Simulation summary

* CdGeP₂ chalcopyrite: HSE theoretical band gap E_g 1.67 eV; vs experiment: band gap 1.72 eV (chalcopyrite, 300 K, direct, undoped)
* Ra3Y4O9 (R32): HSE theoretical band gap E_g 4.43 eV
* C₂H₆Te₂ (C2/c): evGW0 theoretical band gap E_g 3.09 eV
* ThMo₂Si₂C (P4/mmm): r²SCAN theoretical band gap E_g 0.00 eV
* LiGeF₅ (C2/c): r²SCAN theoretical band gap E_g 6.55 eV
* Sr₄CaCl₁₀ (I4/m): HSE theoretical band gap E_g 6.63 eV
* Janus SnSeS: HSE theoretical band gap E_g 1.62 eV; vs experiment: SnSeS (alloy, P-3m1): band gap 1.59 eV (nanostructure, diffuse reflectance)
* LiAgI₂ (P3m1): HSE theoretical band gap E_g 3.32 eV
* Sr₂TeF₂ (I4/mmm): r²SCAN theoretical band gap E_g 2.83 eV
* Li5AlCl8 (Cmmm): DD-r2SCANH theoretical band gap E_g 8.80 eV
* monoclinic GaAlO3 (C2/m): r²SCAN theoretical band gap E_g 3.99 eV; vs experiment: GaAlO3 (alloy, R-3c): band gap 6.45 eV (film, XPS energy-loss onset)
* Ba2PBr (R-3m): HSE theoretical band gap E_g 1.88 eV